We ran HSEsol on Hf3GeO8 [Amm2, #38] and found that its computed band gap is 3.74 eV.
We ran PET-MAD-S 1.6 (machine-learned potential) on wurtzite AlAs [P63mc] (remark: without LO-TO splitting) and found that its highest zone-center phonon frequency is 368 cm⁻¹. As measured, AlAs (zinc blende, F-43m) has a highest zone-centre phonon of 363 cm⁻¹ (Raman).